DFT results

DFT (LDA) gives double perovskite MgLa2GeO6 (+2% uniaxial strain along [11-20]) a calculated band-gap energy of 3.76 eV.
mBEEF gives orthorhombic SrCaPd2O6 (Amm2, No. 38) a calculated band-gap energy of 1.12 eV.
MS1 gives Ti2TaCu3 (P2/m) a calculated band-gap energy of 0.00 eV.
DFT (LDA) gives tetragonal Ti4AuCu (P4/mmm, No. 123) (on the lattice of Ti4NiCu) a calculated band-gap energy of 0.00 eV.
hybrid DFT (HSE06) predicts that tetragonal Zn3S2Te (I-4m2, No. 119) (-0.5% uniaxial strain along [001]) has a calculated band-gap energy of 2.21 eV.
HISS predicts that orthorhombic stannous oxide (Pmn2_1, No. 31) has a calculated band-gap energy of 2.40 eV. In the lab, SnO (P4/nmm) shows a band gap of 0.7 eV.
optB88-vdW gives trigonal ordered PtSe1.75S0.25 (P3m1, No. 156) a calculated band-gap energy of 0.00 eV.
MN12-SX predicts that tetragonal BeOsSi (I4mm, No. 107) has a calculated band-gap energy of 1.21 eV.
GW (G0W0@r²SCAN) predicts that CaPbF6 (Fm-3m) (at 4 GPa) has a calculated band-gap energy of 7.90 eV.
MGGAC gives trigonal CaLaAg2As2 (P-3m1, No. 164) a calculated band-gap energy of 0.00 eV.
hybrid DFT (HSE06) predicts that TiIrCu (I4mm) has a calculated band-gap energy of 0.00 eV.
DD-RSH-CAM gives rhombohedral RbIrS2 (R-3m, No. 166) (on the lattice of KIrS2) a calculated band-gap energy of 2.70 eV.
DFT-PBEsol predicts that orthorhombic YPb2 (Cmcm, No. 63) (-1.5% biaxial strain in the (100) plane) has a calculated band-gap energy of 0.00 eV.
DFT (r2SCAN) predicts that AgNa2LaI6 (R3) has a calculated band-gap energy of 3.11 eV.
HSE12s gives tetragonal Mn2CoZn (P4mm, No. 99) a calculated band-gap energy of 0.00 eV.
hybrid DFT (HSE06) predicts that hexagonal Sc2GeTe (P6_3/mmc, No. 194) (+3.6% uniaxial strain along [11-20], other dimensions held) has a calculated band-gap energy of 0.00 eV.